Calculated properties

Compound  Symmetry  Method  Remark  Result  lab value
AlGaW6  Pm-3  GGA-PBE  doubtful: it includes the strain energy of another functional's geometry  formation energy from the elements 0.0 eV atom⁻¹  -
Cs2MnF6 (caesium hexafluoromanganate(IV))  Fm-3m  GGA-PBEsol  -  theoretical density 4.113 g/cc; average distance from each atom to its closest neighbor 2.122 Å; cell parameter a 8.888 Å; mean Cs-site bond distance (CN = 12) 3.168 Å  density 4.068 g/cm³ (K2PtCl6 type, X-ray density), a = 8.972 Å (powder, experimental value quoted from Hoppe and Hofmann)